Simulation summary

Ni2PdCo2 (R-3m, #166), -1% biaxial strain in the (0001) plane
functional: GGA-PBE
magnetic moment per atom: 1.02 μB/atom

rock-salt vanadium nitride (Fm-3m, #225)
functional: GGA-PBE
Voigt-Reuss-Hill Poisson ratio ν_VRH: 0.282
vL (polycrystal): 9.277 km s⁻¹
shear sound speed (polycrystalline): 5.115 km s⁻¹
θD from elastic constants: 823.8 K
experiment: Debye temperature = 420 K (calorimetric); VN (Fm-3m): Poisson's ratio = 0.256 (film, VRH average of measured elastic constants)

MnFeLiO4 (Imma, #74)
functional: PBE+U
cell parameter a: 5.846 Å
unit-cell edge length b: 5.964 Å
lattice parameter c: 8.415 Å

ordered In0.4Ga0.4Al0.2P (R3m, #160)
functional: TPSS
calculated band-gap energy: 1.08 eV

LiZrNbAg (Pmm2)
functional: GGA-PBE
mean atomic volume: 18.3 Å³/atom

Nb2Ta2ZrN5 (R-3m, #166)
functional: GGA-PBEsol
formation energy: -1.32 eV/atom

WMo2N3 (C2/m)
functional: GGA-PBE
density of states within about 0.4 eV of the Fermi energy: 0.470 states/eV per atom

Ru3Ir2Co (P-3m1), +0.75% uniaxial strain along [0001]
functional: PET-OMat-S (machine-learned potential)
energy relative to the unstrained structure: 1.233 meV atom⁻¹
σ (uniaxial, tension positive): 3.810 GPa

BiNbLi2O6 (R-3, #148)
functional: AM05
mean atomic volume: 11.6 Å³/atom

Ga2PSb (P-4m2)
functional: PBE+D3(BJ)
bulk elastic modulus: 62 GPa

Mg3MnO4 (C2/m), +1.5% uniaxial strain along [001]
functional: HSE06 hybrid DFT
calculated band-gap energy: 3.91 eV

Zn2Sc (I4/mmm, #139)
functional: PET-OMAD-S (machine-learned potential)
G_VRH: 43.37 GPa
E_Hill: 110.0 GPa
C11: 109.0 GPa
C12: 56.44 GPa
C13: 65.44 GPa
C33: 121.0 GPa

Be3InPSb2 (P-6m2)
functional: r2SCAN meta-GGA
D_calc: 4.977 g/cc
mean NN distance: 2.386 Å
cell parameter a: 3.796 Å
lattice parameter c: 11.13 Å
Sb-site bond length averaged over the 3 nearest neighbours: 2.482 Å

W2MoGeSi5 (Cm), -3% uniaxial strain along [010]
functional: GGA-PBE
maximum first-shell bond length around molybdenum: 2.717 Å
mean strain normal to the load axis: 0.483 %

Ti2HfGeO8 (Imm2, #44)
functional: GGA-PBEsol
calculated minimum direct energy gap: 1.389 eV

HgCa2H6 (I4/mmm, #139)
functional: r2SCAN meta-GGA
calculated band-gap energy: 0.00 eV